{"formula": "NaCaYTe3", "sg": "P3m1, #156", "xc": "r²SCAN", "formation energy [eV/atom]": -1.65}
{"formula": "V2O5", "sg": "Cmm2, #35", "case": "spin-unpolarized", "xc": "r2SCAN+rVV10", "formation energy [eV/atom]": -2.48, "experiment": "V2O5 (Pmmn): formation enthalpy -373 kcal/mol (298 K)"}
{"formula": "Co3In2P4", "sg": "P-4m2, #115", "xc": "r2SCAN+rVV10", "formation energy [eV/atom]": -0.13}
{"formula": "AgF2", "sg": "P41212, #92", "xc": "PBE0", "formation energy [eV/atom]": -1.16, "experiment": "AgF2 (Pbca): formation enthalpy -365.44 kJ/mol"}
{"formula": "Fe2SiO3Se", "sg": "I4/mmm, #139", "xc": "r2SCAN+rVV10", "formation energy [eV/atom]": -1.72}
{"formula": "NiTeSe5", "sg": "P1, #1", "xc": "r2SCAN+rVV10", "formation energy [eV/atom]": -0.11}
{"formula": "TiMo3Mn6Ge2", "sg": "P3m1, #156", "xc": "r²SCAN", "formation energy [eV/atom]": -0.08}
{"formula": "LaHg2", "sg": "P6/mmm", "xc": "r²SCAN", "formation energy [eV/atom]": -0.58}
{"formula": "Pt3CTe", "sg": "P-3m1, #164", "xc": "r2SCAN+rVV10", "formation energy [eV/atom]": 0.00}
{"formula": "Ti4CrMnInAl", "sg": "R3m, #160", "xc": "r²SCAN", "formation energy [eV/atom]": -0.26}
{"formula": "MnSi", "sg": "Cmcm, #63", "xc": "r²SCAN", "formation energy [eV/atom]": -0.20, "experiment": "MnSi (P213): formation enthalpy -60.2 kJ/mol"}
{"formula": "La2Cu2O5", "sg": "Pnma, #62", "xc": "r2SCAN+U", "formation energy [eV/atom]": -2.42}
{"formula": "MoAgAsS", "sg": "R3m, #160", "xc": "r2SCANh", "formation energy [eV/atom]": -0.39}
{"formula": "KFeO2", "sg": "I-42d, #122", "xc": "r2SCAN+U", "formation energy [eV/atom]": -1.80, "experiment": "KFeO2 (Pbca): formation enthalpy -691 kJ/mol (298 K, thermochemical tables)"}
{"formula": "Sc2ZrTc", "sg": "Cmcm, #63", "xc": "r²SCAN", "formation energy [eV/atom]": -0.17}
{"formula": "LiAg2VO4", "sg": "P21/c", "xc": "r²SCAN", "formation energy [eV/atom]": -1.68}
{"formula": "SrMo2O5", "sg": "Pmmm, #47", "xc": "r²SCAN", "formation energy [eV/atom]": -2.20}
{"formula": "Cu2GaGe", "sg": "P-3m1, #164", "xc": "r²SCAN", "formation energy [eV/atom]": -0.03}
{"formula": "Bi3ZrIr4O14", "sg": "R-3m, #166", "xc": "PBEsol", "formation energy [eV/atom]": -1.33}
{"formula": "Pd3Sc2S6", "sg": "I-43m, #217", "xc": "r2SCAN+rVV10", "formation energy [eV/atom]": -1.18}
{"formula": "PtAu2O5", "sg": "C2/m, #12", "xc": "r²SCAN", "formation energy [eV/atom]": -0.27}
{"formula": "Ti4N", "sg": "Cmce, #64", "xc": "r²SCAN", "formation energy [eV/atom]": -0.86}
{"formula": "Ba2MnAlN3", "sg": "P-1, #2", "xc": "r²SCAN", "formation energy [eV/atom]": -0.86}
{"formula": "TaB6", "sg": "P3m1", "case": "no spin", "xc": "r²SCAN", "formation energy [eV/atom]": -0.24}
{"formula": "La2NiAl7", "sg": "I41md, #109", "xc": "r²SCAN", "formation energy [eV/atom]": -0.53}
{"formula": "Hf2GeO2", "sg": "R-3m, #166", "xc": "r²SCAN", "formation energy [eV/atom]": -2.38}
{"formula": "ZrV2O6", "sg": "Pca21, #29", "xc": "r2SCAN+U", "formation energy [eV/atom]": -2.91}
{"formula": "MgMnScO4", "sg": "R3m, #160", "xc": "r2SCAN+U", "formation energy [eV/atom]": -2.98}
{"formula": "HfNiAs2", "sg": "P42/mmc, #131", "xc": "r2SCAN+rVV10", "formation energy [eV/atom]": -0.55}
{"formula": "ScIrZnGa", "sg": "F-43m, #216", "xc": "r²SCAN", "formation energy [eV/atom]": -0.56}
{"formula": "Bi2CuCoO6", "sg": "P21/m, #11", "xc": "HSE06+D3", "formation energy [eV/atom]": -0.99}
{"formula": "LaMg3N3", "sg": "P-31m, #162", "xc": "r²SCAN", "formation energy [eV/atom]": -0.89}